We ran GGA-PBEsol on a neutral H interstitial in MnRu2As in P4/mmm (32-atom cell) (remark: doubtful: two programs disagree under PBEsol) and found that its maximum local spin moment is 3.289 μB.
We ran EV93 on Ta2CuO6 in Immm and found that its maximum local spin moment is 0.613 μB.
When PuO2 in Fm-3m is calculated with TM, the maximum local spin moment is 4.163 μB.
When CoScCs2Br6 in P-3m1 is calculated with HSE, the maximum local spin moment is 1.948 μB.
When Cu2ScO4 in I41/a is calculated with HSE, the maximum local spin moment is 0.642 μB.
We ran r2SCAN+D3(BJ) on OsHBrCl5 in Cm and found that its maximum local spin moment is 1.984 μB and its mixing energy relative to OsHBr6 and OsHCl6 in the C2/m structure is -4.782 meV/atom.
We ran HSE on Hf2CrN3 in P-3m1 and found that its maximum local spin moment is 2.381 μB.
When the (110) surface of V2HfO6 in C2/m (6.5 Å slab) is calculated with AM05, the maximum local spin moment is 1.059 μB.
When the (11-20) surface of BaRuPtO6 in P312 (7.9 Å film) is calculated with r²SCAN, the maximum local spin moment is 0.870 μB.
We ran BLYP on a neutral vacant germanium site (next to 3 Ca and 6 Mg) in MgCaGe in P31m (27-site supercell) and found that its maximum local spin moment is 0.000 μB.
We ran r²SCAN on cotunnite-type EuCl2 and found that its maximum local spin moment is 6.931 μB.
We ran PBEsol+SOC on the (100) surface of AmOCl in P4/nmm (9.9 Å slab) and found that its maximum local spin moment is 5.672 μB.
When USbTe in P4/nmm is calculated with HSE03, the maximum local spin moment is 2.590 μB. In the lab, it shows an ordered moment of 1.93 μB (tetragonal P4/nmm, single crystal, for U, magnetization).
When K2MnI5Cl in I4mm is calculated with r²SCAN, the maximum local spin moment is 3.523 μB.
When the (10-10) surface of BaMnP2S8 in P-3 (10.0 Å film) is calculated with LDA, the maximum local spin moment is 3.180 μB.
When a gallium-for-beryllium substitution in BeSrF4 in P21/c (1/8 substitution) is calculated with r²SCAN (remark: doubtful: two programs disagree under PBEsol), the maximum local spin moment is 0.165 μB.